Calculated properties

Formula; Symmetry; System; Theory; Remark; Result; experiment
Mg2Al2S2Se3; P-3m1; -3% uniaxial strain along [1-100]; r2SCAN0; -; calculated Eg^dir 3.474 eV; -
O₅TeTi₃; P31m; -; DD-PBE0; -; calculated Eg^dir 2.738 eV; -
aluminum niobate; F4̄3m; on the lattice of AlVO4; DFT (PBEsol); -; calculated Eg^dir 5.297 eV; -
β-magnesium silicide; -; +1% biaxial strain in the (111) plane; sX-LDA; -; calculated Eg^dir 1.843 eV; unstrained Mg2Si (Fm-3m): smallest direct gap 2.17 eV (roughly, at 77 K, by reflectivity)
CdSe₂Te₂Zn₃; Pm; -3.6% biaxial strain in the (010) plane; r2SCAN meta-GGA; -; calculated Eg^dir 1.037 eV; -
CGeSi; Imm2; +3% uniaxial strain along [100], other dimensions held; HSE06 hybrid DFT; doubtful; calculated Eg^dir 0.443 eV; -
Ag₂CdSeSiTe₃; Cm; -3.6% biaxial strain in the (100) plane, other dimensions held; HISS; -; "calculated Eg^dir 1.728 eV; E_strain 27.51 meV/atom; direction-averaged in-plane stress σip (positive for tension) -4.306 GPa"; -
AlIn₃P₃Sb; Pmm2; -; DFT (PBEsol); -; calculated Eg^dir 0.461 eV; -
thallium bismuth telluride; R3m; -; RS-DDH+SOC; -; calculated Eg^dir 0.228 eV; -
Li₂NaNb₃O₆; Cm; -; DFT (PBEsol); -; calculated Eg^dir 1.705 eV; -
cuprite cuprous oxide; -; +1.5% uniaxial strain along [111]; GLLB-SC; -; calculated Eg^dir 1.078 eV; unstrained Cu2O (Pn-3m): band gap 2.0 eV (0 K)
RbAg3Te2; P-3m1; +1.6% biaxial strain in the (0001) plane; HSE06 hybrid DFT; -; calculated Eg^dir 2.807 eV; -
solid hydrogen peroxide (HO); -; +2.4% biaxial strain in the (110) plane, other dimensions held; TASK; -; calculated Eg^dir 6.494 eV; -
ordered CdSe₀.₂Te₀.₈; I4̄; -; PBE0-1/3; -; calculated Eg^dir 2.550 eV; CdSe0.2Te0.8 (alloy, F-43m): band gap 1.43 eV (photoluminescence)
AgCsTe₂Zn; I4̄m2; -; HSE06 hybrid DFT; -; calculated Eg^dir 1.541 eV; -
Al₂CS; I4̄2d; -; DD-r2SCANH; -; calculated Eg^dir 2.893 eV; -
Ba₄PoTe₃; Pm3̄m; -; r2SCAN+D3(BJ); -; calculated Eg^dir 1.910 eV; -
ZnAl2Se4; I-42m; +2% biaxial strain in the (110) plane; r2SCAN meta-GGA; -; calculated Eg^dir 2.397 eV; unstrained ZnAl2Se4 (I-4): band gap 3.52 eV (13 K, optical energy gap)
Hf2N2S; Immm; -; r2SCAN meta-GGA; -; calculated Eg^dir 2.507 eV; -
CuIrS₂; R3̄m; -; WC; -; calculated Eg^dir 1.128 eV; -
HfPtS₄; P3̄m1; +1% biaxial strain in the (0001) plane; TASK; -; calculated Eg^dir 1.940 eV; -
tetradymite (Bi₂STe₂); -; +1.2% shear strain between [11-20] and [0001]; rVV10; doubtful: the gap is so narrow that the bands may be crossed or inverted; calculated Eg^dir 0.144 eV; unstrained Bi2STe2 (R-3m): band gap 0.22 eV (polycrystal, from the Seebeck coefficient against temperature)
zinc sulfide; P3m1; +2% biaxial strain in the (11-20) plane, other dimensions held; r2SCAN meta-GGA; -; calculated Eg^dir 2.464 eV; unstrained ZnS (zincblende, F-43m): band gap 3.7 eV (300 K)
ordered Ga₀.₅In₀.₅S; R3m; on the lattice of ScInS2; r2SCAN meta-GGA; doubtful: a control may not isolate what it is meant to, or may not be quite as described; calculated Eg^dir 1.059 eV; -